When Pb2TiSnO6 (P4mm) is calculated with PBEsol, the atomic volume is 13.0 Å3/atom.
In the lab, KInS2 (C2/c) shows a volume of 27.91 Å³/atom (diffraction). When KInS2 (R3m) is calculated with r²SCAN, the atomic volume is 24.1 Å3/atom.